Computed values

crystal  symmetry  case  functional  remark  result  expt.
ordered Ge0.5Sn0.5O  P4mm, #99  lattice parameters set to CdSnO2 values  MS2  -  computed smallest direct gap 1.666 eV  -
Pt3NiS4  R3m, #160  -  rev-vdW-DF2  -  density 9.436 g/cm³; mean distance to the nearest neighbour 2.293 Å; lattice constant a 3.559 Å; lattice constant c 37.17 Å; mean distance from the S site to its 3 nearest neighbours 2.293 Å  -
MoFe2B4  Immm, #71  ε_[001] = -1.5%, uniaxial  LAK  doubtful: the cells may be in different spin or electronic states, so their differences needn't come from the stated change  magnetic moment 0.39 μB/atom  -
Ga3AlP4  Cm  -1.5% biaxial strain in the (001) plane  GGA-PBE  -  longest distance from P to its first shell of neighbours 2.383 Å; strain normal to the (001) plane 1.043 %  -
YNi2P2  I4/mmm  -  r²SCAN  -  density of states within about 0.2 eV of the Fermi level 0.292 states/eV per atom  -
mercury  P6/mmm, #191  ε_[0001] = -1.6%, uniaxial  r²SCAN  -  lattice constant a 5.464 Å; lattice constant c 3.152 Å; density 12.26 g/cm³; mean distance to the nearest neighbour 3.152 Å; shortest distance from Hg to its first shell of neighbours 3.152 Å; longest distance from Hg to its first shell of neighbours 3.526 Å  unstrained Hg (solid, R-3m): density = 14.193 g/cm³ (solid at melting point)
ordered Ba0.5Ca0.5ZrO3  Pm, #6  -  SevenNet-l3i5 (machine-learned potential)  -  shear modulus (Hill average) 42.36 GPa; Young's modulus (Hill average) 114.1 GPa; Poisson's ratio (Hill average) 0.347; longitudinal speed of sound in a polycrystal 6.011 km/s; transverse speed of sound in a polycrystal 2.911 km/s; elastic Debye temperature 393.7 K  -
trigonal Se  P3221  -2.4% biaxial strain in the (0001) plane  MACE-MPA-0+D3(BJ) (machine-learned potential)  doubtful: it relaxed to a cell whose proportions differ from the given one's by over 8%; without LO-TO splitting  highest zone-center phonon 196 cm-1  unstrained Se (P3221): highest zone-centre phonon = 237 cm⁻¹ (Raman-active A1 mode)
TiW2NbSi4  Pmm2  -  rev-vdW-DF2  -  formation energy -0.17 eV/atom  -
Li2ZnO2  P2_1/c, #14  -  GGA-PBE  -  mean distance from the Li site to its first shell of neighbours 2.021 Å  -
Hf3AlN  Cmcm, #63  biaxially strained by +1.5% in the (001) plane  PET-OMat-S (machine-learned potential)  -  volume 17.1 Å³/atom  -
ordered FeSe0.5Te0.5  P-6m2, #187  -  GGA-PBEsol  -  lattice constant a 3.879 Å; lattice constant c 4.936 Å; density 8.216 g/cm³; mean distance to the nearest neighbour 2.454 Å; shortest distance from Te to its first shell of neighbours 2.586 Å; longest distance from Te to its first shell of neighbours 2.586 Å  -